[GFN1-xTB (tight binding)] Cu2ZnCl4 [P-42m]: volume per atom = 23 Å3/atom
[r2SCAN meta-GGA] BP [P-6m2, no. 187]: volume per atom = 10 Å3/atom [measured: BP (F-43m): volume = 11.68 Å³/atom (diffraction)]